Computed values

Q: What does r²SCAN give for Hg2S6SnZn3 (space group P1) (-1.2% [100] uniaxial strain)?
A: The volume per atom is 23 Å³ per atom.

Q: What does HSE06+D3 give for Ge2H8N2 (space group P21/c)?
A: The volume per atom is 11 Å³ per atom.

Q: What does PET-OMAD-S (machine-learned potential) give for Al3As3GaP (space group Cm)?
A: The volume per atom is 22 Å³ per atom.

Q: What does GGA-PBEsol give for Co3Lu2NiSi4 (space group Ibam) (Ibam ordering, 50% unlike pairs)?
A: The volume per atom is 14 Å³ per atom.

Task: estimate the GGA-PBEsol result for F6InRu (space group R-3m) (remark: not the ground state).
Answer: volume per atom 15 Å³ per atom

Task: estimate the r²SCAN result for Al4InN7Sc2 (space group R3m) (ε_biax = -1% in the (0001) plane).
Answer: volume per atom 12 Å³ per atom

Task: estimate the GFN1-xTB (tight binding) result for open-framework Si (Si24) (+1.6% [001] uniaxial strain).
Answer: volume per atom 24 Å³ per atom
As measured, unstrained Si (Fd-3m) has a volume of 20.02 Å³/atom (diffraction).

Q: What does HSE12s+SOC give for AuCu2In2NiTi2 (space group P-4m2)?
A: The volume per atom is 15 Å³ per atom.

Task: estimate the GGA-PBEsol result for W5Ge3 (space group I4/mcm).
Answer: volume per atom 15 Å³ per atom

Task: estimate the PET-OMat-S (machine-learned potential) result for Al6CaSc (space group P4/mmm).
Answer: volume per atom 19 Å³ per atom

Task: estimate the GGA-PBEsol result for Cd2MgS6Zn3 (space group P3m1) (P3m1 ordering, 29% unlike pairs).
Answer: volume per atom 22 Å³ per atom

Q: What does r2SCAN+rVV10 give for F6MnNa2 (space group P-31m) (ferromagnetic configuration)?
A: The volume per atom is 12 Å³ per atom.

Task: estimate the SevenNet-l3i5 (machine-learned potential) result for AgO2Pt (space group P2/m).
Answer: volume per atom 14 Å³ per atom

Q: What does HSE06 give for Ag2GeHgSSe3 (space group Cm)?
A: The volume per atom is 26 Å³ per atom.

Q: What does HISS give for Cu5Ni (space group Cmmm) (P = 2.5 GPa)?
A: The volume per atom is 11 Å³ per atom.

Task: estimate the N12 result for AlBiO3 (space group C2/m).
Answer: volume per atom 12 Å³ per atom

Task: estimate the HISS result for Pd2Si (space group P-62m) (+1% biaxial strain in the (10-10) plane).
Answer: volume per atom 14 Å³ per atom
Measurements on unstrained Pd2Si (P-62m) find a volume of 13.94 Å³/atom (diffraction).

Q: What does PET-OMat-S (machine-learned potential) give for CdHgTe4Zn2 (space group Cm) (ε_biax = +1% in the (001) plane)?
A: The volume per atom is 33 Å³ per atom.

Task: estimate the PET-OMAD-S+D3(BJ) (machine-learned potential) result for Mg3Cd2S2Te3 (space group Cm).
Answer: volume per atom 28 Å³ per atom

Task: estimate the WC result for hcp Cd (P = 4.5 GPa) (remark: doubtful: the k-mesh, or the interpolation on it, may be too coarse).
Answer: volume per atom 20 Å³ per atom
Measurements on Cd (P63/mmc) at ambient pressure find a volume of 21.59 Å³/atom (diffraction).

Q: What does GGA-PBEsol give for Ni3PSr4 (space group Pmm2)?
A: The volume per atom is 25 Å³ per atom.

Q: What does PET-OMAD-S (machine-learned potential) give for PtV3 (space group Pm-3m)?
A: The volume per atom is 14 Å³ per atom.
Measurements on PtV3 (Pm-3m) find a volume of 15.04 Å³/atom (diffraction).

Task: estimate the SevenNet-l3i5+D3(BJ) (machine-learned potential) result for GeO4Zr (space group I-4m2).
Answer: volume per atom 13 Å³ per atom
Experimentally, GeO4Zr (I41/a) has a volume of 10.41 Å³/atom (diffraction).

Q: What does PET-OMat-S (machine-learned potential) give for Mo7Co (space group Im-3m)?
A: The volume per atom is 15 Å³ per atom.

Task: estimate the HSE06 result for Co5NbNiTa (space group P4/mmm).
Answer: volume per atom 12 Å³ per atom

Task: estimate the PET-MAD-S 1.6+D3(BJ) (machine-learned potential) result for F9GaSc2 (space group P-3m1) (-2.4% [0001] uniaxial strain).
Answer: volume per atom 15 Å³ per atom

Q: What does GGA-PBEsol give for ordered Hg0.75Zn0.25S (space group Amm2) (ordered Ima2 structure)?
A: The volume per atom is 24 Å³ per atom.

Q: What does GGA-PBEsol give for CdCu2S2Se2Si (space group Fmm2)?
A: The volume per atom is 20 Å³ per atom.

Q: What does r²SCAN give for YPd6Sb (space group P4/mmm)?
A: The volume per atom is 17 Å³ per atom.

Q: What does r2SCAN+rVV10 give for Zr7W6O30 (space group P3)?
A: The volume per atom is 14 Å³ per atom.

Task: estimate the GGA-PBEsol result for A15 GaV3.
Answer: volume per atom 13 Å³ per atom

Q: What does SevenNet-l3i5 (machine-learned potential) give for PbCd2SnTe4 (space group Pmmm)?
A: The volume per atom is 31 Å³ per atom.